CrBr3 (R-3) (-0.5% biaxial strain in the (0001) plane) was studied in rev-vdW-DF2, where its lattice constant a equals 6.290 Å, its lattice constant c equals 18.26 Å, its density equals 4.644 g/cm³, its mean distance to the nearest neighbour equals 2.500 Å, its shortest distance from Cr to its first shell of neighbours equals 2.500 Å and its longest distance from Cr to its first shell of neighbours equals 2.501 Å. Measurements on unstrained CrBr3 (R-3) find a density of 4.68 g/cm³. Measurements on unstrained CrBr3 (rhombohedral BiI3 type, R-3) find a = 6.302, c = 18.332 Å (300 K, hexagonal setting, powder diffraction).
Within DFT (LDA), fluorite TiO2 (Fm-3m, no. 225) (remark: doubtful: it includes the strain energy of another functional's geometry) is found to have an energy relative to the rutile structure of 210.8 meV/atom.
Within DFT (PBEsol), orthorhombic Al2Ga2PSb3 (Amm2, no. 38) (at 1.5 gigapascals) is found to have a longest distance from P to its first shell of neighbours of 2.464 Å and a change in volume of -2.403 %.
Within DFT (PBE), beta-FeB (magnetic ordering: ferromagnetic) is found to have a net moment of 0.6 μB per atom. As measured, FeB (Pnma) has a saturation moment per atom of 0.56 μB (extrapolated to 0 K).
Within rev-vdW-DF2, Hg3SO6 (P3121) (+2.4% biaxial strain in the (0001) plane, other dimensions held) is found to have an energy relative to the unstrained cell of 9.855 meV/atom and a mean in-plane stress, positive in tension of 4.608 GPa.
monoclinic Cr4HfVC4 (C2/m, no. 12) was studied in DFT (PBE), where its lattice constant a equals 13.82 Å, its lattice constant b equals 2.953 Å, its lattice constant c equals 5.128 Å, its density equals 7.739 g/cm³, its mean distance to the nearest neighbour equals 1.994 Å and its β of the conventional cell equals 95.43 °.
Within HSE03, trigonal GaAlNAs (P3m1, no. 156) (at the lattice parameters of GaAlNP) is found to have a calculated band gap of 0.0 eV.
Within rev-vdW-DF2, rhombohedral MgZnO2 (R-3m, no. 166) (uniaxial [1-100] strain of -0.8%) is found to have an energy relative to the unstrained cell of 0.458 meV/atom and a uniaxial stress, positive in tension of -1.854 GPa.
cubic FeCoPt2 (Fm-3m, no. 225) was studied in MACE-MPA-0 (machine-learned potential) (remark: not the ground state), where its lowest optical phonon at the zone centre (negative if imaginary) equals 81.94 cm⁻¹.
hexagonal Lu (P6_3/mmc, no. 194) was studied in DFT (PBEsol), where its volume equals 28 Å³ per atom. Experiment gives Lu (P63/mmc) a volume of 29.69 Å³/atom (diffraction).
tetragonal Al3AsSb2 (I-4m2, no. 119) was studied in DFT (LDA), where its hole mass (harmonic mean over directions) equals 0.170 m_e.
Within MACE-MPA-0 (machine-learned potential), Mg2CdZn2O5 (R3m) is found to have an energy of formation of -1.9 eV per atom.
Within LAK, orthorhombic NiCu2Al (Cmmm, no. 65) ((010) in-plane biaxial strain of +3%) is found to have a calculated band gap of 0.0 eV.
monoclinic Al4P2AsSb (Cm, no. 8) was studied in DFT (r2SCAN), where its bulk modulus equals 75 GPa.
Within DFT (PBE), monoclinic EuCaMn4P4 (P2/m, no. 10) ((001) in-plane biaxial strain of +0.8%) is found to have a lattice constant a of 6.632 Å, a lattice constant b of 3.831 Å, a lattice constant c of 6.768 Å, a density of 5.173 g/cm³, a mean distance to the nearest neighbour of 2.398 Å and a shortest distance from Ca to its first shell of neighbours of 2.909 Å.
AlB2-type CrB2 (P6/mmm) was studied in DFT (PBEsol), where its net moment equals 0.3 μB per atom.
orthorhombic Ta2NbPO10 (Amm2, no. 38) was studied in DFT (PBE), where its energy of formation equals -2.5 eV per atom.
Within DFT (PBE), cubic Mg4ZrN4 (P-43m, no. 215) (+1.5% (001) biaxial strain, out-of-plane dimension fixed) is found to have a mean electron mass of 0.37 electron masses.
Within DFT (PBEsol), orthorhombic Fe2PdPt3Ni2 (Cmmm, no. 65) is found to have a density of 14.58 g/cm³, a mean distance to the nearest neighbour of 2.622 Å, a lattice constant a of 7.250 Å, a lattice constant b of 7.600 Å, a lattice constant c of 3.808 Å and a mean distance from the Pd site to its 12 nearest neighbours of 2.646 Å.
Within DFT (LDA), orthorhombic MoAl (Cmme, no. 67) is found to have a calculated band gap of 0.0 eV.
Within r2SCAN+D3(BJ), orthorhombic HgO ([001], [100] shear strain component = +2.25%) is found to have a hole mass (harmonic mean over directions) of 1.260 m_e, an energy relative to the unstrained cell of 0.313 meV/atom and a shear stress of 0.268 GPa.
Within DFT (PBEsol), monoclinic ZrMoO5 (Pm, no. 6) ((010) in-plane biaxial strain of -2%) is found to have a longest distance from O to its first shell of neighbours of 2.104 Å and a strain normal to the (010) plane of 0.272 %.
Within DFT (PBEsol), orthorhombic Li2NiCuO4 (Imma, no. 74) is found to have a net moment of 0.1 μB per atom.
Within SevenNet-0 (machine-learned potential), tetragonal BaTiO3 is found to have a volume of 14 Å³ per atom. Experimentally, it has a volume of 12.86 Å³/atom (diffraction).